ordered Hg0.8Mg0.2Se0.2Te0.8 (space group R3m) by LDA+SOC (remark: doubtful: it includes the strain energy of another functional's geometry) → ΔEf -0.3 eV/atom
aluminum niobate (space group P-4m2) by PBE (remark: doubtful) → me* 0.72 m0
Hf4W3 intermetallic (space group Imm2), keeping the Hf4Nb3 lattice by LDA → mean distance to the closest neighbouring atom 2.702 Å, ⟨d⟩ from the W site to its 12 NNs 2.991 Å
A15 PtNb3 (space group Pm-3n), +3% equibiaxial strain in (111), other strain components zero by PBE → D(E) averaged from about 0.2 eV below to about 0.2 eV above EF 1.305 states/eV per atom
calcium zinc cadmium fluoride CaZnCd2F8 (space group Immm) by PBE (remark: doubtful: it includes the strain energy of another functional's geometry) → ΔEf -2.6 eV/atom
niobium titanium oxide Nb3TiO8 (space group P-43m) by PBEsol → ΔEf -2.7 eV/atom
lithium gold germanide Li2AuGe (space group F-43m) by r2SCAN → atomic volume 15 Å^3/atom; vs expt.: volume = 14.68 Å³/atom (diffraction)
Co2PtCu intermetallic (space group Cm) by MACE-MPA-0 (machine-learned potential) → atomic volume 13 Å^3/atom
tin platinum selenide SnPtSe4 (space group C2/m), -1.2% biaxial strain parallel to (100) by LDA → theoretical band gap 0.0 eV
LiVF4 (space group I41md) by r2SCAN (remark: doubtful: it includes the strain energy of another functional's geometry) → ΔEf -3.3 eV/atom
InCuPCl (space group P-6m2) by SevenNet-0 (machine-learned potential) → lowest zone-center optical phonon frequency (negative if imaginary) -31.14 cm-1
3R-molybdenum disulphide, under an applied pressure of 1.5 GPa by PET-OMat-S+D3(BJ) (machine-learned potential) → atomic volume 17 Å^3/atom; vs expt.: MoS2 (R3m) at ambient pressure: volume = 17.61 Å³/atom (diffraction)
hafnium tungsten oxide HfWO5 (space group Amm2) by MACE-MPA-0 (machine-learned potential) → atomic volume 15 Å^3/atom
orthorhombic lanthanum dititanate (space group Cmc2_1), -2.25% biaxial strain parallel to (001) by PET-OMat-S (machine-learned potential) → atomic volume 13 Å^3/atom; vs expt.: unstrained La2Ti2O7 (P21): volume = 12.65 Å³/atom (diffraction)
TiTaSi2 (space group Pmmm), on the lattice of TiVSi2 by SCAN → theoretical band gap 0.0 eV
ordered Mg0.5Zn0.5O (space group Cmmm) by GW (G0W0@PBEsol) → theoretical band gap 3.7 eV; vs expt.: Mg0.5Zn0.5O (alloy): band gap = 4.5 eV (film, metastable solid solution)